First-principles data

ScYO3 [P21/m]; r²SCAN; volume: 14 Å³ per atom
Pb2Zn3S3Se2 [R3m], on the lattice of Hg2Zn3S3Se2; r²SCAN; lowest optical phonon at the zone centre (negative if imaginary): -49.81 cm⁻¹
full-Heusler TiCo2Ga, +4.5% biaxial strain in the (001) plane; SevenNet-l3i5 (machine-learned potential); volume: 13 Å³ per atom; vs lab value: unstrained TiCo2Ga (Fm-3m): volume 12.50 Å³/atom (diffraction)
ZrRuZnIn [F-43m]; GGA-PBEsol; density of states within about 0.2 eV of the Fermi level: 0.831 states/eV per atom; mean Fermi velocity: 3.156 10⁵ m/s; shear modulus (Hill average): 31.15 GPa; Young's modulus (Hill average): 87.36 GPa; elastic constant C11: 163.4 GPa; elastic constant C12: 141.5 GPa
GeSi8C [R3m], +1% biaxial strain in the (10-10) plane; HSE06; energy relative to the unstrained cell: 2.524 meV/atom; mean in-plane stress, positive in tension: 2.217 GPa
LaIrGe [I41md]; r²SCAN; resistivity times mean free path, ρλ (along c): 49.14 10⁻¹⁶ Ω m²
CsBr2 [C2/m]; PBE0; lowest optical phonon at the zone centre (negative if imaginary): 16.32 cm⁻¹
MoSbF6 [R-3]; PBEsol+DMFT; largest lasting moment of a d shell in the paramagnet: 2.880 μB; largest instantaneous moment of a d shell: 2.973 μB
Bi2WO6 (bismuth tungsten oxide) [Aea2], -0.75% uniaxial strain along [010]; r2SCAN+SOC; volume: 14 Å³ per atom; vs lab value: unstrained Bi2WO6 (Pca21): volume 13.53 Å³/atom (296 K, diffraction)
Cs2RbIrCl6 [Fm-3m]; MACE-MPA-0 (machine-learned potential) (remark: without LO-TO splitting); highest zone-center phonon: 315 cm⁻¹
GaAl2N3 [P-3m1], at 4 GPa; GGA-PBEsol; lowest optical phonon at the zone centre (negative if imaginary): 175.0 cm⁻¹; mean lattice thermal conductivity at 300 K: 23.07 W/(m K); lattice thermal conductivity across the c axis at 300 K: 24.61 W/(m K); lattice thermal conductivity along the c axis at 300 K: 20.00 W/(m K); mean lattice thermal conductivity at 300 K with a single isotope of each element: 23.23 W/(m K)
CuAl5 [P2/m]; r²SCAN; volume: 15 Å³ per atom